Simulation summary

In1 K1 O8 W2 (space group P$\bar{3}$m1) by PET-OMat-S (machine-learned potential) → volume 19 Å³/atom; vs experimental value: In1 K1 O8 W2 (P-3c1): volume = 17.56 Å³/atom (diffraction)
InAl2P2As (space group Imm2) by PET-OMAD-S (machine-learned potential) → volume 23 Å³/atom
ordered FeSn$_{0.5}$Si$_{0.5}$ (space group Immm) by AM05 → volume 12 Å³/atom
Ge5 S1 Se2 Te2 (space group R$\bar{3}$m) by r2SCAN → volume 23 Å³/atom
Nb2InC (space group R3m) by r2SCAN → volume 16 Å³/atom
rock salt PbSe by r2SCAN → volume 29 Å³/atom; vs experimental value: volume = 28.71 Å³/atom (diffraction)
Ga2 Zn1 (space group C2/m) by HISS+SOC → volume 17 Å³/atom
Al2 As6 Ga5 Sb1 (space group R3m) by PET-OMAD-S+D3(BJ) (machine-learned potential) → volume 23 Å³/atom
As1 Cu3 S4 (space group P$\bar{4}$3m) by PBEsol+D3 → volume 18 Å³/atom; vs experimental value: As1 Cu3 S4 (Pmn21): volume = 18.27 Å³/atom (diffraction)
Bi2 O6 S1 (space group C2/c) by MACE-MPA-0+D3(BJ) (machine-learned potential) → volume 13 Å³/atom
CaZnOTe (space group P63mc) by HSE06 → volume 22 Å³/atom
C1 Ga1 Nb2 (space group R3m) by r2SCAN → volume 14 Å³/atom
C1 Ge6 Si1 (space group R3m), uniaxially strained by -1% along [0001] by HISS → volume 19 Å³/atom
YZnBC (space group P4/nmm) by HSE06 → volume 13 Å³/atom
Li1 Rb1 S2 Zn1 (space group C2/c) by LDA → volume 21 Å³/atom
Mg2 Pt1 Zn1 (space group P6$_3$/mmc) by HISS → volume 18 Å³/atom
N1 O1 Se2 (space group P$\bar{1}$), at 2 GPa by rVV10 → volume 18 Å³/atom
Fe3 Se1 (space group Cmcm) by HSE06 → volume 15 Å³/atom
N1 Nb3 (space group P$\bar{6}$m2) by r2SCAN → volume 15 Å³/atom
In1 Nb1 Ni2 (space group Fm$\bar{3}$m) by r2SCAN → volume 14 Å³/atom
tetragonal PtS by r2SCAN → volume 19 Å³/atom; vs experimental value: volume = 18.36 Å³/atom (diffraction)
Al1 Cu1 Sn1 Te4 (space group I$\bar{4}$) by r2SCAN → volume 32 Å³/atom
PbCd4SeTe4 (space group I4/mmm) by rev-vdW-DF2 → volume 29 Å³/atom
N6 Ru3 Ta2 V1 (space group P$\bar{6}$m2) by optPBE-vdW → volume 11 Å³/atom